In the lab, MgTe (P63mc) shows a band gap of 3.49 eV (β, wurtzite, direct).
Task: estimate the r2SCAN result for wurtzite MgTe.
Answer: calculated band gap 3.16 eV

Q: What does HSE06 give for CuMnWReTa<sub>4</sub> (Pmm2)?
A: The calculated band gap is 0.00 eV.

Q: What does GW (G₀W₀@r2SCAN) give for Li<sub>2</sub>SiF<sub>6</sub> (P321)?
A: The calculated band gap is 13.47 eV.

Task: estimate the LAK result for Sn<sub>3</sub>SeTe<sub>2</sub> (P-3m1).
Answer: calculated band gap 0.27 eV

Q: What does LAK give for Al<sub>3</sub>Ti<sub>2</sub>Hf<sub>2</sub> (P6/mmm) (+3% axial strain in the [1-100] direction)?
A: The calculated band gap is 0.00 eV.

Measurements on Ag2CdSiS4 (Pmn21) find a band gap of 2.56 eV (powder, diffuse reflectance).
Q: What does TASK give for Ag2CdSiS4 (Pmn21)?
A: The calculated band gap is 2.45 eV.

Q: What does HSE06 give for Ni<sub>3</sub>Co<sub>4</sub>Ir (P3m1)?
A: The calculated band gap is 0.00 eV.

Task: estimate the rev-vdW-DF2 result for TaMo<sub>2</sub>VO<sub>8</sub> (P3m1).
Answer: calculated band gap 0.00 eV